DFT results

La4CuIn3 (Pmm2), -0.5% uniaxial strain along [010]; PET-OMat-S (machine-learned potential) (remark: without LO-TO splitting); highest Γ-point phonon frequency: 148 cm-1
germanium diselenide (GeSe2) (P63mc, No. 186), (0001)-plane biaxial strain: -3%; rVV10 (remark: without LO-TO splitting); highest Γ-point phonon frequency: 247 cm-1
Pt4VMnTa2 (Cmmm, No. 65); DFT-r2SCAN (remark: without LO-TO splitting); highest Γ-point phonon frequency: 260 cm-1
AlGa2SbTe3 (Cm, No. 8), at the lattice parameters of Ga2AlAsTe3; PET-OMAD-S (machine-learned potential) (remark: without LO-TO splitting); highest Γ-point phonon frequency: 373 cm-1
Ir3Cr (Pm-3m, No. 221); DFT-r2SCAN (remark: without LO-TO splitting); highest Γ-point phonon frequency: 196 cm-1
MnPbBr2I2 (C2/m, No. 12), at the lattice parameters of PbCdBr2I2; rVV10 (remark: without LO-TO splitting); highest Γ-point phonon frequency: 146 cm-1
Mg2PbSiP4 (I-4); DFT-r2SCAN (remark: without LO-TO splitting); highest Γ-point phonon frequency: 459 cm-1
SnTlYI6 (P312, No. 149); DFT-HSE06 (remark: without LO-TO splitting); highest Γ-point phonon frequency: 160 cm-1
HgMgSe2 (P-4m2, No. 115), (001) plane strained biaxially by +3.6%, remaining dimensions unchanged; DFT-r2SCAN (remark: without LO-TO splitting); highest Γ-point phonon frequency: 245 cm-1
TaMoCN (R3m); DFT-PBEsol (remark: without LO-TO splitting); highest Γ-point phonon frequency: 728 cm-1
SrGe4O9 (C2); DFT-PBEsol (remark: without LO-TO splitting); highest Γ-point phonon frequency: 860 cm-1
WNi3Ga2 (P4/mmm); DFT-r2SCAN (remark: without LO-TO splitting); highest Γ-point phonon frequency: 238 cm-1
beta-PbO2 (P42/mnm), -1.5% uniaxial strain along [100]; DFT-r2SCAN (remark: without LO-TO splitting); highest Γ-point phonon frequency: 643 cm-1; vs lab value: unstrained PbO2 (P42/mnm): highest zone-centre phonon = 653 cm⁻¹ (Raman)
WMoSn (I4/mmm), at 4.5 GPa; SevenNet-0 (machine-learned potential) (remark: without LO-TO splitting); highest Γ-point phonon frequency: 193 cm-1
Ba2SrO3 (Cmcm), at 3 GPa; DFT-r2SCAN (remark: without LO-TO splitting); highest Γ-point phonon frequency: 467 cm-1
Rb2Cu2SSe (Amm2), on the lattice of Cs2Cu2SSe; DFT-r2SCAN (remark: without LO-TO splitting); highest Γ-point phonon frequency: 392 cm-1
Cu2MgTe2 (R-3m, No. 166); DFT-PBEsol (remark: without LO-TO splitting); highest Γ-point phonon frequency: 283 cm-1
V2STe3 (P-3m1, No. 164); r2SCAN+rVV10 (remark: without LO-TO splitting); highest Γ-point phonon frequency: 330 cm-1
calcia (CaO) (P63/mmc, No. 194); PET-OMAD-S (machine-learned potential) (remark: without LO-TO splitting); highest Γ-point phonon frequency: 378 cm-1; vs lab value: CaO (Fm-3m): highest zone-centre phonon = 295 cm⁻¹ (infrared dielectric response)
ZnCuTiMg (F-43m, No. 216), (110)-plane biaxial strain: +1%; DFT-HSE06 (remark: without LO-TO splitting); highest Γ-point phonon frequency: 286 cm-1
Al3Cu2Ru (P4/mmm, No. 123); DFT-PBEsol (remark: without LO-TO splitting); highest Γ-point phonon frequency: 398 cm-1
Hf3WO8 (Immm); DFT-PBEsol (remark: without LO-TO splitting); highest Γ-point phonon frequency: 759 cm-1
HfTa3C2N2 (P3m1); DFT-PBEsol (remark: without LO-TO splitting); highest Γ-point phonon frequency: 601 cm-1
CuKCl2 (I-42d, No. 122), (001) plane strained biaxially by +1.5%, remaining dimensions unchanged; r2SCAN+D4 (remark: without LO-TO splitting); highest Γ-point phonon frequency: 258 cm-1